With r²SCAN, we obtain for MgPtZn in Cmcm, #63 a formation energy from the elements of -0.65 eV per atom.
With r²SCAN+rVV10, we obtain for LiBeBO$_3$ in P2$_1$/c, #14 a total magnetic moment per atom of 0.00 Bohr magnetons per atom.
Calculations on Zr$_2$Co in I4/mcm, #140 with r²SCAN yield a volume of 18.6 Å³ per atom. Measurements on Zr2Co (I4/mcm) find a volume of 18.62 Å³/atom (diffraction).
With r²SCAN, we obtain for orthorhombic CrVO4 in Cmcm a bulk modulus B of 109 GPa. In experiments on it, the bulk modulus is 63 GPa (CrVO4-type).
With r²SCAN, we obtain for La$_6$CoSn$_2$ in Amm2, #38 a bulk modulus B of 45 GPa.
With r²SCAN+rVV10, we obtain for SrPb$_2$Bi in P4/mmm, #123 a volume of 31.2 Å³ per atom.
With r²SCAN, we obtain for interstitial Na in Ba3CaRu2O9 in P63/mmc an E$_b$ of one added Na atom of -0.55 eV, an intercalation voltage for one added Na atom of -0.55 V, a partial atomic volume of a single added Na atom of 18.3 Å3 and a net spin moment change of the simulation cell after inserting one sodium atom of 1 μB.
Calculations on Cu$_2$BeSnTe$_4$ in I$\bar{4}$, #82 with HSE06 yield a computed lowest direct bandgap of 0.99 eV.
Calculations on the (0001) surface of AuZn3 in P63/mmc with r²SCAN yield an E$_{surf}$ of 0.81 J/m2.
With r²SCAN+rVV10, we obtain for Cs$_4$SBr$_2$ in I4$_1$/amd, #141 a computed lowest direct bandgap of 2.03 eV.
With PBEsol, we obtain for LaAuO$_3$ in Pbcm, #57 a volume of 14.8 Å³ per atom. Experimentally, LaAuO3 (Pbcm) has a volume of 15.02 Å³/atom (diffraction).
With r²SCAN+rVV10, we obtain for the (0001) surface of SiTe in P-3m1 a WF of 3.98 eV.
Calculations on the (20$\bar{1}$) facet of Fe$_{11}$O$_{12}$ in P$\bar{1}$, #2 with r²SCAN+U yield a H adsorption energy at an anion site of -0.68 eV.
Calculations on triclinic bismuth tantalate with r²SCAN yield an ε$_∞$ (r2SCAN) of 5.57.
Calculations on Mg$_4$Ag$_3$Sn in Im$\bar{3}$m, #229 with r²SCAN yield a bulk modulus B of 65 GPa.
With r²SCAN, we obtain for Ni$_8$Ir$_2$Ge in C2/m, #12 a modulus of rigidity of 93 GPa and a tensile modulus of 246 GPa.